Simulation summary

rVV10 gives orthorhombic V<sub>2</sub>Se<sub>5</sub> [Pmmn] a volume of 29.0 Å³ per atom.
DFT-PBEsol gives C15 LaAl<sub>2</sub> a volume of 21.8 Å³ per atom.
DFT-r2SCAN gives monoclinic NiPd<sub>2</sub>CuSn<sub>4</sub> [C2/m] (-1.2% [001] uniaxial strain) a volume of 18.9 Å³ per atom.
rVV10 predicts that monoclinic Nb<sub>2</sub>WReS<sub>8</sub> [Pm] has a volume of 19.1 Å³ per atom.
DFT (LDA) predicts that rhombohedral graphite (C) (+2.4% [1-100] uniaxial strain) has a volume of 8.8 Å³ per atom. Experiment gives unstrained C (R-3m) a volume of 8.74 Å³/atom (diffraction).
rev-vdW-DF2 predicts that monoclinic Mo<sub>3</sub>TiS<sub>7</sub>Te [Pm] has a volume of 18.9 Å³ per atom.
SevenNet-0 (machine-learned potential) predicts that monoclinic LaSiO [C2/m] has a volume of 20.4 Å³ per atom.
DFT-PBEsol predicts that KRuO3 [R-3] (+4.5% biaxial strain in the (0001) plane) has a volume of 15.1 Å³ per atom.
MACE-MPA-0 (machine-learned potential) predicts that rhombohedral Ge<sub>5</sub>Si<sub>8</sub>C [R3m] (-2% (0001) biaxial strain) has a volume of 19.5 Å³ per atom.
DFT-PBEsol gives monoclinic Ca<sub>3</sub>RhCu [P2<sub>1</sub>/m] (+0.8% (100) biaxial strain) a volume of 23.9 Å³ per atom.
DFT-r2SCAN gives cubic W<sub>4</sub>NiGaS<sub>8</sub> [F-43m] a volume of 17.3 Å³ per atom.
PET-OMat-S (machine-learned potential) gives tetragonal Cu<sub>6</sub>SnGe [P4/mmm] a volume of 13.7 Å³ per atom.
rev-vdW-DF2 predicts that monoclinic Ge<sub>2</sub>BiIn<sub>3</sub>Te<sub>8</sub> [Pm] has a volume of 30.6 Å³ per atom.
PET-OMAD-S (machine-learned potential) predicts that monoclinic Au<sub>3</sub>BiSe<sub>4</sub> [C2/m] has a volume of 22.3 Å³ per atom.
DFT-r2SCAN predicts that Sc3Ga2Al2N7 [R3m] has a volume of 9.9 Å³ per atom.
DFT-r2SCAN predicts that rhombohedral ZnSe [R3m] has a volume of 22.7 Å³ per atom. When ZnSe (F-43m) is measured, the volume is 22.55 Å³/atom (diffraction).
DFT-r2SCAN predicts that tetragonal HfZrPt<sub>2</sub>Pd<sub>4</sub> [P4/mmm] (-1.6% (110) biaxial strain) has a volume of 15.7 Å³ per atom.
DFT-r2SCAN gives Hf6PdSn [P3] a volume of 20.6 Å³ per atom.
DFT-PBEsol gives tetragonal CoIr<sub>6</sub>Al [P4/mmm] a volume of 13.5 Å³ per atom.
vdW-DF-cx predicts that cubic TiMn<sub>4</sub>Al [F-43m] (-3% (111) biaxial strain) has a volume of 11.6 Å³ per atom.
HISS gives trigonal Hf<sub>2</sub>Ti<sub>2</sub>Cu<sub>3</sub> [P3m1] a volume of 16.2 Å³ per atom.
DFT-PBEsol predicts that hexagonal Ti<sub>3</sub>InN<sub>2</sub> [P6<sub>3</sub>/mmc] (at a pressure of 16 GPa) has a volume of 11.5 Å³ per atom.
SevenNet-0 (machine-learned potential) predicts that orthorhombic MoNbRu<sub>4</sub>Co<sub>2</sub> [Pmm2] has a volume of 13.9 Å³ per atom.
MS1 predicts that cubic MgS [F-43m] has a volume of 22.8 Å³ per atom. In the lab, MgS (Fm-3m) shows a volume of 17.61 Å³/atom (diffraction).
DFT-PBEsol predicts that rhombohedral MnInF<sub>6</sub> [R-3m] (remark: doubtful) has a volume of 11.8 Å³ per atom.
DFT-r2SCAN gives FeIr4In3 [P4/mmm] (-2.4% biaxial strain in the (001) plane) a volume of 15.7 Å³ per atom.
r²SCAN+D3(BJ) gives monoclinic AsNS<sub>2</sub>F<sub>6</sub> [C2/m] (at a pressure of 2 GPa) a volume of 14.0 Å³ per atom.
DFT-r2SCAN predicts that rhombohedral PdZrF<sub>6</sub> [R-3] (at a pressure of 3 GPa) has a volume of 13.5 Å³ per atom.
DFT-r2SCAN gives trigonal Cd<sub>5</sub>Hg<sub>3</sub>S<sub>8</sub> [P3m1] (ordering with P3m1 symmetry, 25% of pairs unlike) a volume of 25.7 Å³ per atom.
DFT-PBEsol gives monoclinic Ta<sub>3</sub>NbO<sub>5</sub> [Cm] a volume of 11.5 Å³ per atom.
SevenNet-l3i5 (machine-learned potential) gives monoclinic WO<sub>3</sub> [P2<sub>1</sub>/c] (+1.5% (010) biaxial strain) a volume of 14.8 Å³ per atom. As measured, unstrained WO3 (P21/c) has a volume of 13.22 Å³/atom (diffraction).
MACE-MPA-0 (machine-learned potential) gives hexagonal Ni<sub>6</sub>In<sub>2</sub>BiSb [P-6m2] a volume of 16.3 Å³ per atom.